Calculated properties

crystal, symmetry, system, theory, remark, result, experiment
Sc4PtAu2Ga, R-3m, -, GGA-PBEsol, -, formation energy -0.89 eV per atom, -
PdTa2O6, Cmmm, -, r²SCAN, -, formation energy -2.37 eV per atom, -
Gd2S3-type Y2O3, Pnma, at 10 GPa, CHGNet 0.3.0 (machine-learned potential), -, volume 12.3 Å³ per atom, Y2O3 (Ia-3) at ambient pressure: volume = 14.87 Å³/atom (diffraction)
Co2CuAl, P4/mmm, -, RPA@PBEsol, doubtful: it includes the strain energy of another functional's geometry, formation energy -0.11 eV per atom, -
neptunium nitride, P63/mmc, -, PET-OMat-S (machine-learned potential), -, formation energy -0.89 eV per atom, "NpN (Fm-3m): formation enthalpy = -305 kJ/mol (298.15 K, assessed value, from vaporisation data near 2000 K, vapour pressure measurements)"
diiron silicide, P4/mmm, ferromagnetic, GGA-PBEsol, -, net magnetic moment 0.74 μB per atom, -
Hg2CdSTe2, I-4m2, -, PET-MAD-S 1.6 (machine-learned potential), -, elastic constant C44 3.78 GPa; Poisson's ratio (Hill average) 0.424; longitudinal speed of sound in a polycrystal 2.750 km/s; transverse speed of sound in a polycrystal 1.000 km/s; elastic Debye temperature 106.4 K, -
Ti2TaCo, I4/mmm, -, PET-OMat-S (machine-learned potential), -, shear modulus (Hill average) 48.46 GPa; Young's modulus (Hill average) 131.3 GPa; elastic constant C11 215.5 GPa; elastic constant C12 127.4 GPa; elastic constant C13 124.8 GPa; elastic constant C33 181.8 GPa, -
MgLi2SiS4, I-42m, -, GGA-PBEsol, without LO-TO splitting, highest zone-center phonon frequency 526 cm⁻¹, -
AlRhCu2Ni2, Imm2, -, PET-OMat-S (machine-learned potential), -, shear modulus (Hill average) 50.80 GPa; Young's modulus (Hill average) 138.5 GPa; Poisson's ratio (Hill average) 0.363; longitudinal speed of sound in a polycrystal 5.315 km/s; transverse speed of sound in a polycrystal 2.462 km/s; elastic Debye temperature 357.0 K, -
germanium disulfide, P42/nmc, -, LDA, -, mean electron effective mass 0.22 electron masses, -
Z phase (TaCrN), -, -, HSE12, -, theoretical band gap 0.00 eV, -
K2MoF6, P-3m1, -, BLYP, -, formation energy -2.93 eV per atom, -
MgHf2Pt4Zn, R-3m, -, GGA-PBEsol, -, volume 16.4 Å³ per atom, -
ScPdNiGa, P63mc, -, HSE, doubtful: it includes the strain energy of another functional's geometry, formation energy -0.79 eV per atom, -
Cu3AuS2, R32, -, LDA, -, volume 17.6 Å³ per atom, -
Ti2FeAuCo2Al2, P-4m2, -, MS-B86bl, not the ground state; doubtful, net magnetic moment 0.16 μB per atom, -
Co2Ru4Ni6Cu3, C2/m, under uniaxial strain of -0.75% in the [010] direction, HSE, "doubtful: the run may have ended in a false, metastable or unconverged electronic or spin state", volume 12.2 Å³ per atom, -
ordered CdSe0.5S0.5, Pmc21, -, GW (G0W0 from PBEsol), -, theoretical band gap 1.50 eV, -
Zn2V3MnO8, R-3m, -, r²SCAN, -, net magnetic moment 0.71 μB per atom, -
Mo2TaVSe8, Pmm2, -, rVV10, -, density of states within about 0.4 eV of the Fermi level 0.574 states/eV per atom; spin polarisation near the Fermi level -7.00 %; largest spin moment on one atom 0.543 μB, -
ZrGeO4, Cm, -, MACE-MPA-0 (machine-learned potential), without LO-TO splitting, highest zone-center phonon frequency 901 cm⁻¹, "ZrGeO4 (I41/a): highest zone-centre phonon = 802 cm⁻¹ (powder, Raman spectroscopy)"
Ta4VW, Pmmm, -, r²SCAN, -, volume 16.9 Å³ per atom, -
Ba3As2S8, P-3m1, -, GGA-PBEsol, -, bulk modulus 37 GPa, -